Computed values

| formula | symmetry | system | functional | remark | result | lab value |
|---|---|---|---|---|---|---|
| ZrHfSi2O8 | C2/m, no. 12 | - | r2SCAN meta-GGA | - | density 4.927 g/cm³; mean distance to the nearest neighbour 1.778 Å; lattice constant a 14.63 Å; lattice constant b 3.044 Å; lattice constant c 6.873 Å; β of the conventional cell 92.02 ° | - |
| ReWS4 | P-6m2, no. 187 | - | rev-vdW-DF2 | - | density 7.737 g/cm³; mean distance to the nearest neighbour 2.410 Å; lattice constant a 3.181 Å; lattice constant c 12.20 Å; mean distance from the S site to its 3 nearest neighbours 2.410 Å | - |
| Au4Ni3 | Cm, no. 8 | magnetic moments reversed on every other (010) plane | DFT (PBEsol) | doubtful: a label or description may not fit the structure that was computed | density 16.11 g/cm³; mean distance to the nearest neighbour 2.550 Å | - |
| ZrAl2CaO6 | R32, no. 155 | - | DFT (PBEsol) | - | density 4.763 g/cm³; mean distance to the nearest neighbour 1.932 Å; lattice constant a 5.208 Å; lattice constant c 12.52 Å; mean distance from the Ca site to its 3 nearest neighbours 2.232 Å | - |
| beta-gallium sesquioxide | - | - | DFT (PBEsol) | - | density 5.884 g/cm³; mean distance to the nearest neighbour 1.868 Å; lattice constant a 12.28 Å; lattice constant b 3.050 Å; lattice constant c 5.814 Å; β of the conventional cell 103.7 ° | density 5.88 g/cm³ (β, X-ray density), a = 4.982, c = 13.433 Å (298 K, on the paper's own axes) |
| copper aluminum dioxide | P4mm, no. 99 | - | DFT (PBEsol) | - | density 4.870 g/cm³; mean distance to the nearest neighbour 1.926 Å; lattice constant a 3.606 Å; lattice constant c 3.212 Å; mean distance from the Al site to its 4 nearest neighbours 1.805 Å | CuAlO2 (rhombohedral, R-3m): density 5.104 g/cm³ (X-ray) |
| CaAl2S4 | Fd-3m, no. 227 | - | DFT (PBE) | - | density 2.477 g/cm³; mean distance to the nearest neighbour 2.499 Å; lattice constant a 10.60 Å; mean distance from the Al site to its 6 nearest neighbours 2.479 Å | - |
| zirconium(IV) silicate | P2, no. 3 | - | DFT (PBEsol) | - | density 3.006 g/cm³; mean distance to the nearest neighbour 1.715 Å; lattice constant a 5.606 Å; lattice constant b 5.800 Å; lattice constant c 9.470 Å; β of the conventional cell 99.39 ° | ZrSiO4 (phase not stated): density 4.6 g/cm³ (293 K) |
| Hf2ZrSiS8 | Cm | - | DFT (PBE) | - | density 4.281 g/cm³; mean distance to the nearest neighbour 2.371 Å; lattice constant a 21.12 Å; lattice constant b 3.716 Å; lattice constant c 7.245 Å; β of the conventional cell 90.34 ° | - |
| Na2CaH2Cl2 | P4/mmm | - | r2SCAN+D3(BJ) | - | density 1.655 g/cm³; mean distance to the nearest neighbour 2.515 Å; lattice constant a 4.143 Å; lattice constant c 9.292 Å; mean distance from the Na site to its 8 nearest neighbours 3.000 Å | - |
| Li6SbPTe8 | Amm2, no. 38 | - | r2SCAN meta-GGA | - | density 4.275 g/cm³; mean distance to the nearest neighbour 2.701 Å; lattice constant a 11.28 Å; lattice constant b 12.09 Å; lattice constant c 6.925 Å; mean distance from the Li site to its first shell of neighbours 3.713 Å | - |
| Ga2Zn2K | P4/nmm, no. 129 | - | DFT (PBE) | - | density 4.632 g/cm³; mean distance to the nearest neighbour 2.812 Å; lattice constant a 4.446 Å; lattice constant c 11.22 Å; mean distance from the K site to its 16 nearest neighbours 3.498 Å | - |
| magnesium metasilicate | R32, no. 155 | - | DFT (PBEsol) | - | density 3.824 g/cm³; mean distance to the nearest neighbour 1.843 Å; lattice constant a 4.858 Å; lattice constant c 12.80 Å; mean distance from the Si site to its 6 nearest neighbours 1.821 Å | MgSiO3 (enstatite, Pbca): density 3.2 g/cm³ (approximate value) |
| RuPtGeSi | Pm, no. 6 | - | DFT (PBEsol) | - | density 11.27 g/cm³; mean distance to the nearest neighbour 2.429 Å; lattice constant a 5.692 Å; lattice constant b 3.204 Å; lattice constant c 6.413 Å; β of the conventional cell 90.30 ° | - |
| copper indium selenide | C2/m, no. 12 | - | DFT (PBE) | - | density 6.660 g/cm³; mean distance to the nearest neighbour 2.642 Å; lattice constant a 6.902 Å; lattice constant b 3.847 Å; lattice constant c 6.780 Å; β of the conventional cell 111.3 ° | CuInSe2 (chalcopyrite, I-42d): density 5.65 g/cm³ |
| AuTlS2 | P6_3/mmc, no. 194 | - | DFT (PBEsol) | - | density 9.406 g/cm³; mean distance to the nearest neighbour 2.655 Å; lattice constant a 3.810 Å; lattice constant c 13.07 Å; mean distance from the Au site to its 6 nearest neighbours 2.557 Å | - |
| CoPtGeSi | Pmc2_1, no. 26 | - | DFT (PBE) | - | density 10.31 g/cm³; mean distance to the nearest neighbour 2.329 Å; lattice constant a 3.469 Å; lattice constant b 6.131 Å; lattice constant c 5.372 Å; mean distance from the Co site to its 10 nearest neighbours 2.554 Å | - |
| antifluorite Rb2Te | Fm-3m | - | DFT (PBEsol) | - | density 3.299 g/cm³; mean distance to the nearest neighbour 3.654 Å; lattice constant a 8.439 Å; mean distance from the Te site to its 8 nearest neighbours 3.654 Å | a = 8.49 Å (powder); Rb2Te (phase not stated): density 3.62 g/cm³ (pycnometric) |
| Li4Fe4As3Bi | P4mm, no. 99 | magnetic moments reversed on every other (100) plane | DFT (PBEsol) | - | density 6.207 g/cm³; mean distance to the nearest neighbour 2.500 Å | - |
| TaZrSi2 | Pmmm, no. 47 | - | DFT (PBE) | - | density 8.035 g/cm³; mean distance to the nearest neighbour 2.668 Å; lattice constant a 3.743 Å; lattice constant b 3.802 Å; lattice constant c 4.768 Å; mean distance from the Ta site to its 12 nearest neighbours 2.916 Å | - |
| SiC | Cc | - | DFT (PBEsol) | - | density 3.076 g/cm³; mean distance to the nearest neighbour 1.751 Å; lattice constant a 9.518 Å; lattice constant b 5.386 Å; lattice constant c 5.067 Å; β of the conventional cell 90.15 ° | SiC (4H, P63mc): density 3.16 g/cm³ |
| δ-tungsten mononitride | P-6m2, no. 187 | - | DFT (PBEsol) | - | density 16.26 g/cm³; mean distance to the nearest neighbour 2.185 Å; lattice constant a 2.847 Å; lattice constant c 2.878 Å; mean distance from the N site to its 6 nearest neighbours 2.185 Å | density 15940 kg/m³ (hexagonal), a = 2.893, c = 2.826 Å (hexagonal, WC type (Bh), possibly oxygen-containing) |
| Cs2PdI6 | Fm-3m | +1% uniaxial strain along [110] | DFT (PBEsol) | - | density 5.385 g/cm³; mean distance to the nearest neighbour 2.966 Å; shortest distance from Pd to its first shell of neighbours 2.686 Å; longest distance from Pd to its first shell of neighbours 2.688 Å; mean transverse strain -0.355 % | - |
| Al3BiO6 | Cm, no. 8 | - | DFT (PBE) | - | density 5.306 g/cm³; mean distance to the nearest neighbour 1.878 Å; lattice constant a 14.75 Å; lattice constant b 2.975 Å; lattice constant c 5.834 Å; β of the conventional cell 109.4 ° | - |
| MnFeBi | P-62m | - | r2SCAN meta-GGA | - | density 9.488 g/cm³; mean distance to the nearest neighbour 2.721 Å; lattice constant a 7.476 Å; lattice constant c 3.469 Å; mean distance from the Bi site to its 9 nearest neighbours 2.818 Å | - |
| Mo2GeSi3 | Aem2 | - | r2SCAN meta-GGA | - | density 6.997 g/cm³; mean distance to the nearest neighbour 2.591 Å; lattice constant a 9.150 Å; lattice constant b 4.574 Å; lattice constant c 7.910 Å; mean distance from the Mo site to its 10 nearest neighbours 2.635 Å | - |
| Pb2MnBa | I4/mmm, no. 139 | - | DFT (PBE) | not the ground state | density 7.543 g/cm³; mean distance to the nearest neighbour 3.141 Å; lattice constant a 4.696 Å; lattice constant c 24.22 Å; mean distance from the Ba site to its 12 nearest neighbours 3.772 Å | - |
| Nb2Zr2Si3Ge | Pm, no. 6 | - | DFT (PBE) | - | density 6.449 g/cm³; mean distance to the nearest neighbour 2.580 Å; lattice constant a 5.221 Å; lattice constant b 3.788 Å; lattice constant c 6.837 Å; β of the conventional cell 90.06 ° | - |
| Ni6PtMn | P4/mmm, no. 123 | - | DFT (PBE) | - | density 10.58 g/cm³; mean distance to the nearest neighbour 2.533 Å; lattice constant a 3.611 Å; lattice constant c 7.249 Å; mean distance from the Pt site to its 12 nearest neighbours 2.578 Å | - |
| TaLi3Se2Te2 | Cc, no. 9 | - | DFT (PBEsol) | - | density 3.956 g/cm³; mean distance to the nearest neighbour 2.519 Å; lattice constant a 15.12 Å; lattice constant b 9.006 Å; lattice constant c 9.019 Å; β of the conventional cell 122.8 ° | - |
| Ta5TiC6 | Cmmm | - | DFT (PBE) | - | density 12.83 g/cm³; mean distance to the nearest neighbour 2.208 Å; lattice constant a 4.458 Å; lattice constant b 13.34 Å; lattice constant c 4.459 Å; mean distance from the Ti site to its 6 nearest neighbours 2.222 Å | - |
| In4CdMgS8 | F-43m, no. 216 | - | r2SCAN meta-GGA | - | density 4.418 g/cm³; mean distance to the nearest neighbour 2.541 Å; lattice constant a 10.86 Å; mean distance from the S site to its 4 nearest neighbours 2.598 Å | - |